formula; space group; case; experiment; functional; remark; result
orthorhombic AlBN2; Amm2; -; -; PBE+D3(BJ); -; "cell parameter a 6.725 Å; b 2.760 Å; unit cell dimension c 15.00 Å; calculated density 2.355 g cm⁻³; mean nearest-neighbour (NN) spacing 1.560 Å"
CoCuAl; F-43m; +0.5% biaxial strain in the (111) plane; -; PW91; -; magnetization M 0.28 Bohr magnetons per atom
rock-salt TiN; Fm-3m; at 6 GPa; TiN (Fm-3m) at ambient pressure: volume 9.49 Å³/atom (diffraction); DFT-PBEsol; -; mean atomic volume 9.1 Å³ per atom
YScGaN3; P3m1; -; -; DFT-PBE; -; average electron effective mass 0.35 m0
DyMnAl4; Pmma; -; -; DFT-PBE; -; "cell parameter a 7.741 Å; b 4.004 Å; unit cell dimension c 6.838 Å"
CsMnAs; P4/nmm; -; -; DFT-HSE06; -; calculated band gap Eg 0.00 eV
orthorhombic B3N4Sb; Pmm2; -; -; DFT-PBEsol; doubtful: it includes the strain energy of another functional's geometry; ΔHf -0.03 eV atom⁻¹
hexagonal HfLu; P-6m2; on the lattice of HfZr; -; MS2; -; "electronic DOS in a window of about ±0.2 eV centered on the Fermi energy 1.181 states/eV per atom; ⟨vF⟩ 2.958 10⁵ m/s"
ZrMoS4; -; sheet; -; DFT (LDA); -; electronic DOS in a window of about ±0.2 eV centered on the Fermi energy 0.578 states/eV per atom
B2 NiTi; -; -; NiTi (P21/m): Debye temperature 356.5 K (polycrystal, calorimetric, relaxation calorimetry); PET-OMat-S (machine-learned potential); -; "speed of sound (longitudinal, polycrystalline) 5.504 km/s; polycrystalline shear wave velocity 2.236 km/s; Debye temperature derived from elastic moduli 316.0 K"
Ca2LaTaO6; Pmm2; -; -; DFT-PBEsol; -; calculated band gap Eg 2.25 eV
orthorhombic BCo; Cmcm; +2.4% uniaxial strain along [100]; -; rev-vdW-DF2; -; "density of states at the Fermi energy 0.368 states/eV per atom; ⟨vF⟩ 3.073 10⁵ m/s; E(ε) − E(0) 3.617 meV/atom; uniaxial tensile stress (negative in compression) 6.180 GPa"
SnMoS4; P-6m2; +2% biaxial strain in the (0001) plane; -; DFT (LDA); -; lowest optical-branch frequency at the BZ center (negative for an imaginary mode) -38.04 cm-1
MnP-type PtSi; -; +2% biaxial strain in the (001) plane, other dimensions held; -; PET-OMAD-S (machine-learned potential); -; lowest optical-branch frequency at the BZ center (negative for an imaginary mode) -34.22 cm-1
cubic IrMoTi2; Fm-3m; on the lattice of Ti2MoAl; -; SCAN; -; "electronic DOS in a window of about ±0.2 eV centered on the Fermi energy 0.806 states/eV per atom; ⟨vF⟩ 3.934 10⁵ m/s"
cubic SiTi; Fm-3m; -; -; DFT-PBE; -; mean atomic volume 16.5 Å³ per atom
monoclinic AlGaSc2Se6; Cm; -; -; SevenNet-l3i5+D3(BJ) (machine-learned potential); -; "modulus of rigidity (Hill average) 19.71 GPa; VRH Young's modulus 52.48 GPa; Voigt-Reuss-Hill Poisson ratio ν_VRH 0.331; speed of sound (longitudinal, polycrystalline) 4.018 km/s; polycrystalline shear wave velocity 2.020 km/s; Debye temperature derived from elastic moduli 238.2 K"
rhombohedral Ba2ClP; R-3m; +3% biaxial strain in the (10-10) plane; -; AM05; -; "E(ε) − E(0) 9.931 meV/atom; direction-averaged in-plane stress σip (positive for tension) 1.436 GPa"
monoclinic AlLa2LuO6; C2/m; +1.6% uniaxial strain along [001], other dimensions held; -; PBE+D3; -; average electron effective mass 0.88 m0
orthorhombic CoCuFePd; Pmmm; -1.5% biaxial strain in the (001) plane; -; DFT-PBEsol; -; "cell parameter a 3.431 Å; b 3.585 Å; unit cell dimension c 3.872 Å; calculated density 9.931 g cm⁻³; mean nearest-neighbour (NN) spacing 2.481 Å; smallest first-neighbour distance of palladium 2.481 Å"
MoTe2; -; 2D sheet; -; DFT-r2SCAN; without LO-TO splitting; maximum zone-center phonon frequency (no LO-TO splitting) 293 cm-1
orthorhombic Br3CsCu2; Cmcm; -; optical gap 3.89 eV (powder, photoluminescence excitation peak at room temperature); DFT-HSE06; -; calculated band gap Eg 3.46 eV
rhombohedral Al2O3; R-3; +2% uniaxial strain along [0001]; -; DFT-r2SCAN; -; harmonic mean of the directional hole effective masses 2.095 m0
ZrTiO4; P-4m2; at 2 GPa; -; rigid-ion Morse (force field); -; mean atomic volume 11.1 Å³ per atom